First-principles data

Zn₄TeCl₆ in F4̄3m was studied in r2SCAN meta-GGA, where its average volume per atom equals 33 Å³/atom. Within r²SCAN+D4, PSCl in Ama2 is found to have an interchain E_b of 81 meV/Å. barium tellurite (BaTeO₃) in R3m was studied in r2SCAN meta-GGA, where its average volume per atom equals 17 Å³/atom. Experiment gives BaTeO3 (P21/m) a volume of 18.76 Å³/atom (diffraction). Within r²SCAN+rVV10, BaB₂S₄ in I422 (temperature: 300) is found to have a four-phonon contribution to the total scattering rate of heat-carrying phonons at 300 K (BTE, r2SCAN) of 7 % and a Λ at κ_cum/κ_L = 0.5 (r2SCAN phonon BTE, 300 K) of 20.3 nm. Within r2SCAN meta-GGA, ErTaO4 in P2/c is found to have a formation energy from the elements of -3.6 eV atom⁻¹. zinc metavanadate (ZnV₂O₆) in C2 was studied in r²SCAN+rVV10, where its bulk elastic modulus equals 15 GPa. In experiments on ZnV2O6 (monoclinic ambient phase, C2/m), the bulk modulus is 129 GPa (300 K, high-pressure synchrotron powder XRD). Within r2SCAN meta-GGA, Ba₃Al₂Ge₂ in Immm is found to have a formation energy from the elements of -0.6 eV atom⁻¹. CdAtIO6 in P212121 was studied in r²SCAN+D4, where its formation energy from the elements equals -0.7 eV atom⁻¹. TlPt₃O₄ in Fm3̄m was studied in r2SCAN meta-GGA, where its formation energy from the elements equals -0.7 eV atom⁻¹. Li₃V₂(PO₄)₃ in R3̄ was studied in r²SCAN+U, where its average volume per atom equals 11 Å³/atom. When Li3V2(PO4)3 (P21/c) is measured, the volume is 11.12 Å³/atom (diffraction). K₅AuO₂I₂ in Pbam was studied in at 0 K, the Pockels tensor, where its largest component of the clamped Pockels tensor equals 0.00 pm/V, its n³r^S/ε in the optimum orientation (ε ∥ applied field) equals 0.00 pm/V and its maximum clamped electro-optic figure of merit n³r equals 0.00 pm/V. Ti₂TaC₃ in P3̄m1 was studied in r2SCAN meta-GGA, where its net magnetization equals 0.0 μB/atom.